Crystal  Space group  Case  Method  V/N [Å³ per atom]  experiment
Fe2CoMn  #160  -  CHGNet 0.3.0 (machine-learned potential)  11  -
NiAs-type AlP  P63/mmc  +1% biaxial strain in the (0001) plane  GFN1-xTB (tight binding)  18  -
Y2Sc2InN5  #107  under biaxial strain of -1% in the (001) plane  DFT-PBE  13  -
YInAlN3  #156  under biaxial strain of -1% in the (0001) plane  MACE-MPA-0 (machine-learned potential)  12  -
KCd4P3  R-3m  -3% biaxial strain in the (0001) plane  DFT-PBEsol  23  unstrained KCd4P3 (R-3m): volume = 24.20 Å³/atom (200 K, diffraction)
LiRuGa2  #225  -  SevenNet-l3i5 (machine-learned potential)  14  volume = 14.03 Å³/atom (diffraction)
Co3Pt2Pd  #123  -  EAM (force field)  13  -
MnFeNi6  #123  uniaxial [001] strain of +2%  MEAM (force field)  11  -
YAlO3  #148  at p = 2 GPa  DFT-PBEsol  11  YAlO3 (P63/mmc) at ambient pressure: volume = 12.34 Å³/atom (diffraction)
TaWMo3As5  #156  -  DFT (LDA)  16  -
stannite Cu2HgSnSe4  #121  -  DFT-r2SCAN  25  volume = 24.25 Å³/atom (diffraction)
SiC  P3m1  -  Tersoff (force field)  11  SiC (R3m): volume = 10.36 Å³/atom (diffraction)
YCo2F8  I-42m  -  PBE+U  12  -
HfPdSi2  #26  -  PET-OMat-S (machine-learned potential)  16  -
AgCu2Al  #166  at p = 4.5 GPa  DFT-PBEsol  13  -
Li2AuF5  Cmcm  -  PBE+D3(BJ)  15  -